Compound  Symmetry  System  Theory  Remark  Result  expt.
ZrAgZn2  Fm-3m, #225  -  r2SCAN meta-GGA  -  total EPC strength λ 0.527; electronic mean free path ℓ at 300 K 5.463 nm  -
LaRhNiGa2  I-4m2, #119  keeping the SrRhNiGa2 lattice  DFT (PBEsol)  -  bulk resistivity × MFP, c direction 7.731 10⁻¹⁶ Ω m²  -
GaAl4As3Bi2  R3m, #160  -  HSE06 hybrid DFT  -  calculated minimum vertical band gap 0.240 eV  -
β-NiMn  -  +1.5% [111] uniaxial strain  r²SCAN+SOC  -  net magnetization 2.41 μB/atom  -
Hf4InPtN2  P-6m2, #187  -  DFT (PBEsol)  -  calculated energy gap 0.00 eV  -
Cu4Mg2SiGeS8  Pm, #6  -  SevenNet-l3i5 (machine-learned potential)  -  bulk modulus K 69 GPa  -
YNbO4  Cmmm  -  DFT (PBEsol)  -  transverse elastic wave velocity in the polycrystal 3.850 km/s; elastic Debye temperature θD 544.2 K  -
β-cristobalite-type GeO2  I-42d, #122  biaxial ε∥ = +2%, (001) plane  PBEsol+D3  -  cell volume per atom 15.3 Å^3/atom  unstrained GeO2 (P42/mnm): volume 9.26 Å³/atom (diffraction)
Sc2InN3  P-3m1, #164  pressurized to 4 GPa  HSE06 hybrid DFT  -  cell volume per atom 11.5 Å^3/atom  -
InGaB2N4  I-42m, #121  under biaxial strain of +1.6% in the (110) plane, other dimensions fixed  r2SCAN meta-GGA  -  elastic strain energy 8.429 meV per atom; mean in-plane stress (negative in compression) 9.303 GPa  -
Sn4S5Se3  P3m1  -  BEEF-vdW  doubtful: it relaxed to a cell whose proportions differ from the given one's by over 8%  cell volume per atom 27.1 Å^3/atom  -
Sr2MgZnN  P4/mmm, #123  -  r2SCAN meta-GGA  -  bulk resistivity × MFP, c direction 22.37 10⁻¹⁶ Ω m²  -
GaAl4Sb2N3  C2  -  r2SCAN meta-GGA  -  mean Sb-site bond distance (CN = 4) 2.689 Å  -
AcSeCl  F-43m, #216  -  rVV10  -  calculated energy gap 3.27 eV  -
Al2BP3  P3m1, #156  biaxial ε∥ = -1.5%, (0001) plane  vdW-DF-cx  -  calculated energy gap 0.74 eV  -
Al3SbAs2  I-4m2, #119  -  r²SCAN+D3(BJ)  -  formation energy from the elements -0.45 eV/atom  -
VZr2S3Se3  P3m1, #156  -  optB88-vdW  doubtful: it includes the strain energy of another functional's geometry  formation energy from the elements -1.33 eV/atom  -
TiZrGe  Ima2, #46  -  DFT (PBEsol)  without LO-TO splitting  highest Γ-point phonon frequency 302 cm^-1  -
ordered Sn0.5Ge0.5O2  I41md, #109  -  HSE06 hybrid DFT  -  cell volume per atom 10.7 Å^3/atom  -
Sr3La3AlGa2Si3  C2, #5  -  HSE06 hybrid DFT  -  density of states N(E) averaged over approximately EF ± 0.4 eV 0.408 states/eV per atom  -
Ra4BiP3H4  R3m  -  DFT (PBEsol)  -  formation energy from the elements -0.57 eV/atom  -
L12-ordered Au3Cu  -  -  rev-vdW-DF2  -  cell volume per atom 16.2 Å^3/atom  volume 15.58 Å³/atom (diffraction)
CaAl2S4  P-42m  -  MACE-MPA-0 (machine-learned potential)  -  lowest zone-centre optic mode frequency (negative when imaginary) 95.07 cm^-1  -
Au4In2SnBi3Sb2  I-42m, #121  -  r²SCAN+SOC  -  cell volume per atom 26.7 Å^3/atom  -
KTaO3  Pm-3m, #221  +1% [111] uniaxial strain  PET-OMAD-S (machine-learned potential)  without LO-TO splitting  highest Γ-point phonon frequency 527 cm^-1  unstrained KTaO3 (Pm-3m): highest zone-centre phonon 546 cm⁻¹ (single crystal, 300 K, hyper-Raman scattering)
Ba2LaTaO6  C2/m  at 5 GPa  HSE06 hybrid DFT  -  calculated minimum vertical band gap 5.343 eV  -
ordered Ta0.5Nb1.5Ni  Amm2, #38  biaxial ε∥ = -2.4%, (100) plane  HISS  -  cell volume per atom 15.1 Å^3/atom  -
ordered Sn0.1Ge0.3Si0.6  I-4m2, #119  -  GFN1-xTB (tight binding)  -  bulk modulus K 77 GPa  -
Co2RhNi3Mg6  Immm  +2% biaxial strain in the (001) plane  PET-MAD-S 1.6 (machine-learned potential)  without LO-TO splitting  highest Γ-point phonon frequency 329 cm^-1  -
MnCo  Pmma, #51  biaxial ε∥ = +1%, (001) plane  optB88-vdW  without LO-TO splitting  highest Γ-point phonon frequency 284 cm^-1  -
Ni4Zn3Al  I4/mmm, #139  pressurized to 5 GPa  r2SCAN meta-GGA  -  relative volume change -2.713 %  -
ordered Zn0.5Hg0.5Se  P3m1, #156  -  DFT-LDA  -  formation energy from the elements -0.41 eV/atom  -